DFT results

1. C10H22MnN4O16P4 in P-1: mBJ maximum spin magnetic moment on a single atom 4.610 μ_B
2. ordered PtTiMo₀.₅W₀.₅S₆ in C2, no. 5: HSE06 maximum spin magnetic moment on a single atom 1.946 μ_B
3. K3CeSb2S8 in P21/c: MVS maximum spin magnetic moment on a single atom 1.087 μ_B
4. RuAgF₆ in P-31c, no. 163, P = 10 GPa: LDA maximum spin magnetic moment on a single atom 1.814 μ_B
5. RuSi₃O₈ in Immm, no. 71: MS2 maximum spin magnetic moment on a single atom 1.430 μ_B
6. UPt₂Si₂ in I4/mmm, no. 139: LDA maximum spin magnetic moment on a single atom 1.906 μ_B [experiment: UPt2Si2 (P4/nmm): ordered moment = 1.67 μB (for U)]
7. Na₂MnF₆ in P-31m, no. 162, antiferromagnetic order between adjacent (0001) planes: r2SCANh maximum spin magnetic moment on a single atom 2.620 μ_B, total energy relative to the ferromagnetically initialized calculation -0.18 meV per Mn atom
8. CoC₄N₂H₄Br₂ in Cmmm, no. 65: SCAN+rVV10 maximum spin magnetic moment on a single atom 2.570 μ_B
9. Ba₂MnP₂O₈ in C2/m, no. 12, +1.6% biaxial strain parallel to (001): r2SCAN maximum spin magnetic moment on a single atom 4.318 μ_B, E(ε) − E(0) 3.752 meV/atom, average in-plane stress (tensile positive) 2.216 GPa
10. K₂PuCl₆ in C2/m, no. 12: PBEsol maximum spin magnetic moment on a single atom 3.951 μ_B
11. Ti₂V₃N₅ in P-6m2, no. 187: N12-SX maximum spin magnetic moment on a single atom 0.701 μ_B
12. In₂MnZnF₆ in Fm-3m, no. 225, -2% [110] uniaxial strain: PBEsol maximum spin magnetic moment on a single atom 4.522 μ_B, E_MAE (easy axis > 0) 0.000 meV/atom, magnetocrystalline anisotropy energy per unit volume (positive values favor an easy axis) -0.002 MJ/m³, orbital moment m_orb of the most strongly magnetic element 0.000 μ_B, E(ε) − E(0) 1.328 meV/atom, uniaxial stress (+ tensile, − compressive) -1.298 GPa
13. CaPr2Sc2O7 in I4/mmm: r2SCAN maximum spin magnetic moment on a single atom 1.819 μ_B
14. fluorite neptunium dioxide: PBEsol+SOC maximum spin magnetic moment on a single atom 2.742 μ_B, maximum absolute local orbital moment 2.381 μ_B
15. ScNiO₃ in Pnma, no. 62, antiferromagnetic order between adjacent (001) planes: r2SCAN maximum spin magnetic moment on a single atom 0.758 μ_B, ΔE relative to the ferromagnetic (FM) start 93.70 meV per Ni atom
16. Sr₂NiSO₆ in I4/m, no. 87: r2SCAN maximum spin magnetic moment on a single atom 1.711 μ_B
17. K₄NiP₂ in R-3m, no. 166: r2SCAN (remark: not the ground state) maximum spin magnetic moment on a single atom 1.012 μ_B
18. Ta₂VO₆ in P4₂/mnm, no. 136, -1% biaxial strain parallel to (100): PBEsol (remark: not the ground state) maximum spin magnetic moment on a single atom 2.103 μ_B, E(ε) − E(0) 1.680 meV/atom, average in-plane stress (tensile positive) -2.264 GPa
19. LaMnSbO6 in P312, +2% biaxial strain in the (0001) plane: AM05 maximum spin magnetic moment on a single atom 2.591 μ_B
20. RbNaMnH6 in F-43m: rSCAN maximum spin magnetic moment on a single atom 3.053 μ_B
21. Ba4TiRu3O12 in R-3m, at 2.5 GPa: r2SCAN maximum spin magnetic moment on a single atom 1.126 μ_B
22. W2VTe4Se2 in P3m1: HSE06 maximum spin magnetic moment on a single atom 1.398 μ_B
23. MgV2O4 in I41/amd, at 10 GPa: HSE06 (remark: doubtful: differences from other cells or methods may come from unequal k-meshes, smearings or other settings) maximum spin magnetic moment on a single atom 1.456 μ_B [experiment: MgV2O4 (I41/amd) at ambient pressure: ordered moment = 0.7 μB (for V, neutron diffraction)]
24. C₈H₁₂Cl₄N₄O₂V₂ in P-1, no. 2: SCAN+rVV10 maximum spin magnetic moment on a single atom 1.010 μ_B